- rhombohedral NaReN2 (#160), (01-15) slab: r2SCAN (remark: may be polar) E_surf 1.9 J/m²
- hexagonal WMo3Se8 (#194): r2SCAN+rVV10 magnetic moment per atom 0.0 μB/atom
- triclinic barium uranate (#2), (01-1) slab: r2SCAN+rVV10 E_surf 0.3 J/m²
- tetragonal SmCuGa3 (#107), H interstitial: r2SCAN (remark: 4f moments left out) binding energy of an extra hydrogen atom to the host lattice -0.53 eV, ΔV on adding one H atom 4.1 Å³, difference in total cell magnetic moment (with minus without one interstitial H atom) 0.00 Bohr magnetons
- LiPt3B (P-62m): r2SCAN volume per atom 13 Å³ per atom [experiment: volume 13.63 Å³/atom (diffraction)]
- rhombohedral GaAlS3 (#166): HSE06+D3 volume per atom 19 Å³ per atom
- orthorhombic AcAl11SiO17N2 (#36): r2SCAN crystal density 4.75 g cm⁻³, ΔE vs. competing phases 21 meV/atom, atomisation energy per atom 6.41 eV atom⁻¹
- cubic perovskite cesium magnesium chloride (#221): HSE06 computed band gap 5.6 eV [experiment: CsMgCl3 (P63/mmc): band gap 8.5 eV]